Calculated properties

## GaSbSeSi (#160)
r2SCAN+rVV10 results
bulk elastic modulus: 31 GPa

## La7O21OsTi4 (#158)
r2SCAN+U results
bulk elastic modulus: 160 GPa

## Bi2CdInNa (#10)
r2SCAN+rVV10 results
bulk elastic modulus: 27 GPa

## Na2Ni4O18Sr9 (#150)
r²SCAN results
bulk elastic modulus: 108 GPa

## F6FeMo (#12)
r2SCAN+U results
bulk elastic modulus: 30 GPa

## Mo3C2 (Pmn21), no spin
r²SCAN results
bulk elastic modulus: 311 GPa

## Fe3NaO9Zr2 (#165)
r²SCAN results
bulk elastic modulus: 169 GPa

## ordered Ti3Cr3Ge1.5Si0.5Sb (#11)
r²SCAN results
bulk elastic modulus: 111 GPa

## CsSe2TeV3 (#11)
r2SCAN+D4 results
bulk elastic modulus: 25 GPa

## Fe4O5 (#63)
r2SCAN+U results
bulk elastic modulus: 189 GPa
measured: bulk modulus 188 GPa (high-pressure Fe4O5, powder, 300 K, synchrotron XRD in diamond-anvil cell)

## ordered Zr0.5Ti0.5CrGe (#11)
r²SCAN results
bulk elastic modulus: 118 GPa

## Mn2NiPdCu4 (P4/mmm)
r²SCAN results
bulk elastic modulus: 149 GPa

## AsMn2Pd4 (#115)
r²SCAN results
bulk elastic modulus: 127 GPa

## GeMn3Si2Ti3 (#62)
r²SCAN results
bulk elastic modulus: 125 GPa

## MnN2Ti (#13)
r²SCAN results
bulk elastic modulus: 194 GPa

## BaFe10NiO19Tc (#186)
r²SCAN results
bulk elastic modulus: 179 GPa

## B8MnMo2V (#160)
GGA-PBEsol results
bulk elastic modulus: 301 GPa

## K5Mo4Nb4O24Sr3 (#5)
GGA-PBEsol results
bulk elastic modulus: 198 GPa

## ThNi5 (P6/mmm)
r²SCAN results
bulk elastic modulus: 173 GPa

## Fe2IrPd (R-3m)
r²SCAN results
bulk elastic modulus: 213 GPa

## Zn2SnSb2 (C2/m)
r2SCAN+rVV10 results
bulk elastic modulus: 50 GPa

## T2-Al2C2Mg (#164)
r²SCAN results
bulk elastic modulus: 143 GPa

## BaPbSn (#62)
r2SCAN+rVV10 results
bulk elastic modulus: 24 GPa

## MoN3Na3 (#36)
r²SCAN results
bulk elastic modulus: 54 GPa

## Ga2S8V5 (#1)
r²SCAN results
bulk elastic modulus: 70 GPa

## LaLuMg2 (#225)
r²SCAN results
bulk elastic modulus: 39 GPa

## N4NaNb2Ta (#51)
r²SCAN results
bulk elastic modulus: 267 GPa

## AsBaCo2P (#107)
r²SCAN results
bulk elastic modulus: 83 GPa

## copper(II) diphosphate (#15)
r2SCAN+rVV10 results
bulk elastic modulus: 75 GPa

## VCo2Ni6Si2 (Immm)
GGA-PBEsol results
bulk elastic modulus: 223 GPa

## Ca3Cu8O11 (P2/m)
r2SCAN+U results
bulk elastic modulus: 114 GPa

## LiN2OYZr (#44)
r2SCAN+rVV10 results
bulk elastic modulus: 159 GPa